Calculated properties

When PdKSe (space group P21/c) is calculated with r²SCAN, the volume is 27.4 Å³ per atom. When Mg2SbI (space group I-42d) is calculated with r²SCAN+rVV10, the shear modulus is 8 GPa and the Young's modulus is 22 GPa. We ran r²SCAN+rVV10 on CH3NH3TlGe2Cl6 (space group P1) and found that its shear modulus is 6 GPa and its Young's modulus is 15 GPa. We ran r²SCAN+rVV10 on Hg2Zn3Sn5P10 (space group Fdd2) and found that its formation energy is -0.16 eV per atom. We ran r²SCAN+U on W4Bi11LaTe4O42 (space group P1) and found that its formation energy is -1.71 eV per atom. Experiment gives CaWO4 (I41/a) a formation enthalpy of -392.5 kcal/mol (298 K). When calcium tungsten oxide (space group I41/a) is calculated with r²SCAN, the formation energy is -2.88 eV per atom. We ran HSE on Si9C9F (space group P-3m1) and found that its calculated band gap is 2.23 eV. We ran HSEsol on SnGe3Te4 (space group R3m) and found that its volume is 28.0 Å³ per atom. When Sn3I4Br2 (space group Fddd) is calculated with r²SCAN+rVV10, the volume is 39.0 Å³ per atom. We ran RPBE on a (011)-oriented surface of MnP-type rhodium monoarsenide and found that its adsorption energy of H by RPBE is 0.20 eV. Measurements on Nb3PrO9 (P21/c) find a volume of 12.84 Å³/atom (293 K, diffraction). We ran r²SCAN on Nb3PrO9 (space group Pna21) and found that its volume is 12.1 Å³ per atom. We ran r²SCAN+U+rVV10 on aluminium molybdate (space group Ia-3d) and found that its formation energy is -2.25 eV per atom. When AlCaSrLiSbSe2 (space group R-3m) is calculated with r²SCAN, the bulk modulus is 46 GPa. We ran r²SCAN on a (001)-oriented surface of Ba2O3 (space group Pbcn) and found that its surface energy is 0.40 J/m². We ran G₀W₀@r²SCAN on Ta2BiLi4SbO12 (space group Pc) and found that its calculated band gap by G0W0 is 3.08 eV. We ran r²SCAN on Al2Mg2LiPTe4 (space group C2221) and found that its volume is 28.9 Å³ per atom. We ran r²SCAN on Mo3InO6 (space group P1) and found that its density is 5.46 g/cm³ and its cohesive energy is 5.38 eV/atom. We ran r²SCAN on Mn3NiGe3 (space group Pnma) and found that its volume is 15.2 Å³ per atom. We ran r²SCAN on Cd2Cs2O3 (space group C2/m) and found that its volume is 22.1 Å³ per atom. When NbUC2 (space group R-3m) is calculated with r²SCAN, the largest atomic moment is 1.14 μB, the magnetisation is 0.00 T, the size of the spin polarisation at Fermi level is 0.00 % and the lead of parallel spins over the best other order is -27 meV per magnetic atom. We ran HSE on ScLaBaO4 (space group Pnma) and found that its calculated least direct gap is 4.78 eV, its calculated band gap with spin-orbit coupling is 4.76 eV, its density is 5.95 g/cm³ and its energy above competing phases is 27 meV/atom. We ran r²SCAN+U on Mo8IrSc7O32 (space group C2/m) and found that its formation energy is -2.64 eV per atom. We ran r²SCAN on the (10-10) surface of Ti2ZnO (space group P63/mmc) and found that its work function is 3.49 eV. When Sr2LiSiB3O9 (space group P63/m) is calculated with DD-r²SCANH with spin-orbit coupling, the calculated band gap is 8.60 eV.